compound	symmetry	functional	result	experiment
NaCl-type BaS	-	DFT (PBE)	volume 33.6 Å³/atom	volume = 32.58 Å³/atom (diffraction)
B5N2As3	Imm2	PET-MAD-S 1.6 (machine-learned potential)	bulk modulus B 194 GPa	-